ordered SrRhGe$_{0.5}$Si$_{0.5}$ [P4mm, #99], ε$_{biax}$ = -2% in the (001) plane by DFT-LDA => density of states within about 0.2 eV of the Fermi level 0.522 states/eV per atom
Ir$_{2}$LaSn$_{2}$ [I4/mmm, #139] by SOGGA => volume 21.3 Å³ per atom
MgPb2ZnTe4 [P3m1] by mTASK => hole mass (harmonic mean over directions) 0.539 m_e
Be$_{3}$Mg$_{2}$SSe$_{4}$ [R3m, #160] by r2SCAN meta-GGA => hole mass (harmonic mean over directions) 0.663 m_e
Au$_{2}$CrPd$_{9}$ [I4/mmm, #139], 67% unlike-species pairs, I4/mmm ordering by r2SCAN meta-GGA => volume 15.2 Å³ per atom
AsBa$_{2}$BiO$_{6}$ [Fm$\bar{3}$m, #225] by DFT (PBEsol) => density 7.566 g/cm³, mean distance to the nearest neighbour 2.128 Å, lattice constant a 8.314 Å, mean distance from the As site to its 6 nearest neighbours 1.871 Å
CsCl-type RhZr by r2SCAN meta-GGA => volume 17.7 Å³ per atom; vs experiment: volume = 17.24 Å³/atom (diffraction)
Al$_{3}$NiPt [P3m1, #156] by PET-OMat-S (machine-learned potential) => formation energy -0.79 eV per atom
SSe$_{7}$Sn$_{3}$Ta [P3m1, #156] by rVV10 (remark: without LO-TO splitting) => highest zone-center phonon 297 cm⁻¹
ZrPdSi [Pnma], +4.5% biaxial strain in the (001) plane by r²SCAN+D3(BJ) => volume 17.1 Å³ per atom
ordered In$_{0.75}$Al$_{0.25}$P$_{0.75}$As$_{0.25}$ [P3m1, #156], ε$_{biax}$ = -1.5% in the (0001) plane by HSE06 hybrid DFT => lattice constant a 4.058 Å, lattice constant c 13.68 Å, density 4.590 g/cm³, mean distance to the nearest neighbour 2.480 Å, shortest distance from Al to its first shell of neighbours 2.369 Å, longest distance from Al to its first shell of neighbours 2.447 Å
ordered CrTa$_{0.5}$Nb$_{0.5}$C$_{2}$ [R$\bar{3}$m, #166], 20% unlike-species pairs, R$\bar{3}$m ordering by PBEsol+DMFT => largest lasting moment of a d shell in the paramagnet 1.167 μB, largest instantaneous moment of a d shell 2.211 μB, mass enhancement of the quasiparticles 2.242